DFT results

Crystal, Symmetry, System, measured, Method, Remark, Result
In7Te10, R32, external pressure of 3 GPa, "In7Te10 (R32) at ambient pressure: a = 14.873, c = 18.91 Å (diffraction)", r2SCAN, -, lattice parameter a 14.56 Å; cell parameter along the c axis 18.66 Å; density ρ 6.048 g/cc; average distance from each atom to its closest neighbor 2.755 Å; smallest first-neighbour distance of tellurium 2.716 Å; largest Te–ligand distance in the first coordination shell 2.847 Å
TiAu4, I4/m, +3% [110] uniaxial strain, -, EAM (force field), -, energy relative to the unstrained structure 2.468 meV/atom; axial stress under uniaxial loading (tensile positive) 1.465 GPa
CsRbLi2GeO4, P-1, -, -, mBJ, -, electron effective mass 0.52 mₑ
Sc5PdAl4, P4/mmm, -, -, HSE12+SOC, -, atomic volume 18.9 Å3/atom
Ag4CdHgSn2S4Se4, P1, external pressure of 3 GPa, -, r2SCAN, -, "computed direct gap E_g,dir 0.565 eV"
HfTi2Se6, C2/m, -1.6% isotropic strain within the (001) plane, -, HSE06, doubtful, computed VBM–CBM gap 0.42 eV
ordered AgCl0.5I0.5, P3m1, +0.5% [11-20] uniaxial strain, -, PBEsol, -, frequency of the lowest Γ-point optical mode (negative values denote imaginary frequencies) 16.73 cm^-1
RbNiO6I, P312, external pressure of 6 GPa, -, r2SCAN, -, "computed direct gap E_g,dir 1.760 eV"
Pb2ZnHgTe4, Cmmm, -, -, PET-MAD-S 1.6 (machine-learned potential), -, atomic volume 32.1 Å3/atom
n-decane (C10H22), -, external pressure of 2 GPa, -, r2SCAN+D3(BJ), -, electron effective mass 0.75 mₑ
Fe6GaGe, P4/mmm, -, -, LAK, -, computed VBM–CBM gap 0.00 eV
Hg2Mg3Se5, R3m, -, -, r2SCAN, -, atomic volume 27.6 Å3/atom
MgMn2HgSTe3, Pm, -, -, MVS, not the ground state, magnetization M 1.25 μB/atom
TaSn, F-43m, -, -, mBEEF, -, atomic volume 30.2 Å3/atom
CuHfN2, I4_1/amd, -, -, PET-MAD-S 1.6 (machine-learned potential), -, isotropic shear modulus μ (Hill approximation) 96.87 GPa; VRH Young's modulus 250.5 GPa; elastic tensor component C11 477.0 GPa; elastic tensor component C12 181.9 GPa; elastic tensor component C13 140.8 GPa; elastic tensor component C33 181.7 GPa
BaLiP, P6_3/mmc, -, -, RPA@r2SCAN, doubtful: it includes the strain energy of another functional's geometry, formation energy from the elements -1.10 eV per atom